Computed values

* SrCu4Al2 [I4/mcm], (310) surface: DFT (r2SCAN) r²SCAN adsorption energy E_ads of molecularly adsorbed CH4 -0.19 eV
* BiInTe2 [R-3m, rhombohedral]: DFT (r2SCAN) net spin moment 0.00 μB per atom
* caesium cadmium nitrite (CsCd(NO2)3) [R3, rhombohedral]: r2SCAN+rVV10 modulus of elasticity in shear 16 GPa, Young's modulus 42 GPa
* Ge5SeS4 [P21/c]: r2SCAN+rVV10 modulus of elasticity in shear 23 GPa, Young's modulus 54 GPa
* Ba2VSi2O8 [P4bm]: DFT (r2SCAN) volume 14.5 Å³/atom [experiment: volume = 14.53 Å³/atom (diffraction)]
* RuAl4 [P-421c], (103) surface: DFT (r2SCAN) E_surf 1.48 J m⁻²
* LaNi2Ga5 [Immm]: DFT (r2SCAN) surface energy for the energetically favored orientation and termination 1.03 J m⁻², Φ (lowest-energy face, lowest-energy termination) 4.28 eV
* Cs12Hg11SnSb12Se36 [Cm, monoclinic]: HSEsol calculated SOC-corrected band gap 1.36 eV, ρ 5.90 g/cm3, formation energy with respect to competing phases 44 meV per atom
* Nd2TeS2 [P-3m1, trigonal]: r2SCAN+rVV10 formation enthalpy -2.19 eV per atom
* Hg4Te2SeS [I-4]: r2SCAN+rVV10 modulus of elasticity in shear 13 GPa, Young's modulus 36 GPa
* CsCdP [P4/nmm, tetragonal]: r2SCAN+rVV10 ρ 5.27 g/cm3, formation energy with respect to competing phases -76 meV per atom, cohesive energy per atom 2.38 eV per atom
* Y3C4 [P4/mnc, tetragonal], (100) face: DFT (r2SCAN) r²SCAN adsorption energy E_ads of molecularly adsorbed H2 -0.14 eV
* LaPt2Al2 [Cmme, orthorhombic], no spin: DFT (r2SCAN) volume 19.5 Å³/atom
* Ag8Hg4Ge3NbTe8S8 [C2, monoclinic]: r2SCAN+rVV10 ρ 6.31 g/cm3, formation energy with respect to competing phases 109 meV per atom, cohesive energy per atom 3.07 eV per atom
* MnFe14Al [Cmmm]: DFT (r2SCAN) formation enthalpy -0.01 eV per atom
* Mn2Pt5Ge [Cmmm, orthorhombic]: DFT (r2SCAN) ρ 16.06 g/cm3, formation energy with respect to competing phases -1 meV per atom, cohesive energy per atom 5.42 eV per atom, DOS at the Fermi level 0.18 per eV per atom